| Compound | Symmetry | Case | Theory | Remark | Mean atomic volume [Å³ per atom] | lab value |
|---|---|---|---|---|---|---|
| Ag₃Co₆Ru | P3m1, trigonal | - | r2SCAN | - | 13.1 | - |
| AgLaNZr | Cmcm, orthorhombic | (100) in-plane biaxial strain of +2% | r2SCAN | - | 20.1 | - |
| GePtSiY | Cm, monoclinic | - | PBEsol | - | 18.5 | - |
| La₃MgS | Pmmm, orthorhombic | - | optB86b-vdW | - | 32.1 | - |
| AsPTa₂ | Imm2, orthorhombic | Imm2 ordering, 17% unlike pairs | PET-OMat-S (machine-learned potential) | - | 16.8 | - |
| TiSn2NbSe8 | P3m1 | -1% biaxial strain in the (0001) plane | r2SCAN+rVV10 | - | 23.9 | - |
| Ge₂Nb₅Ru | P4̄m2, tetragonal | - | MACE-MPA-0 (machine-learned potential) | - | 16.5 | - |
| Co₄Ru₅ | I4/mmm, tetragonal | uniaxially strained by -1% along [110] | r2SCAN | - | 12.1 | - |
| Ag₄In₄S₆SeTe | P1, triclinic | - | PET-MAD-S 1.6 (machine-learned potential) | - | 25.9 | - |
| Pt₃S₃Se₇Ti₂ | P3m1, trigonal | - | rev-vdW-DF2 | - | 20.7 | - |
| P₃Sc₂Ti | P3̄m1, trigonal | - | r2SCAN | - | 17.6 | - |
| AuC₂GeHf₄ | P6̄m2, hexagonal | (0001) in-plane biaxial strain of +1.5% | r2SCAN | - | 16.4 | - |
| Ge₃Hf₄Sn | Cmm2, orthorhombic | - | PBEsol | doubtful: it relaxed to a cell whose proportions differ from the given one's by over 8% | 19.2 | - |
| C10H8N2 | P21/c | - | rVV10 | - | 10.1 | volume = 10.67 Å³/atom (100 K, diffraction) |
| AsPt₅Sc | P4/mmm, tetragonal | - | MACE-MPA-0 (machine-learned potential) | - | 16.5 | - |
| 8H-ZnS | P63mc | started as P63mc | PET-OMAD-S (machine-learned potential) | - | 19.2 | volume = 19.71 Å³/atom (8-layer polytype, diffraction) |
| PbTi₇ | I4/mmm, tetragonal | - | r2SCAN | - | 18.0 | - |
| LiPt₃Sn₄Sr₂ | P4̄m2, tetragonal | - | SOGGA | - | 22.5 | - |
| Ag₃Ba₃CaPd₃Sr₂ | C2, monoclinic | (100) in-plane biaxial strain of -2% | r2SCAN | - | 29.8 | - |
| BiCu₆In₂Sb | P6̄m2, hexagonal | - | PBEsol | - | 17.6 | - |
| orthorhombic perovskite calcium zirconate | - | - | PBEsol | - | 12.7 | volume = 12.87 Å³/atom (diffraction) |
| Al₂As₅Ga₅Sb₂ | R3m, rhombohedral | - | GFN1-xTB (tight binding) | - | 24.7 | - |
| C4H7BrINS2 | Cc | -3% uniaxial strain along [100] | rVV10 | - | 13.8 | unstrained C4H7BrINS2 (Cc): volume = 14.56 Å³/atom (293 K, diffraction) |
| Mg2Pd2TeSeO12 | C2 | - | PBEsol | - | 10.9 | - |
| AgBaBiSr | F4̄3m, cubic | - | r2SCAN | - | 34.9 | - |
| ZrPt8 | I4/mmm | - | GFN1-xTB (tight binding) | - | 18.0 | - |
| Ge3Si3C2 | Pm | +0.5% biaxial strain in the (001) plane | GFN1-xTB (tight binding) | - | 18.1 | - |
| Hf2Zr2NbS10 | P3m1 | - | rev-vdW-DF2 | - | 21.7 | - |
| CaCu₂O₃ | Pmmn, orthorhombic | uniaxially strained by +3% along [100] | r2SCAN | - | 12.3 | - |
| Ca₂O₄V | I4̄2d, tetragonal | ferromagnetic (001) planes stacked antiferromagnetically | PBEsol | - | 14.7 | - |
| Ir₂Ni | C2/m, monoclinic | - | PBEsol | - | 13.0 | - |
| SnCd2STe2 | P-3m1 | - | PBEsol | - | 25.7 | - |